Simulation summary

Formula, Symmetry, Method, Lattice parameter a [Å], c-axis lattice parameter [Å], measured
CeCu2Si2, I4/mmm, HSEsol, 4.065, 9.854, "a = 4.1, c = 9.91 Å (X-ray powder diffraction)"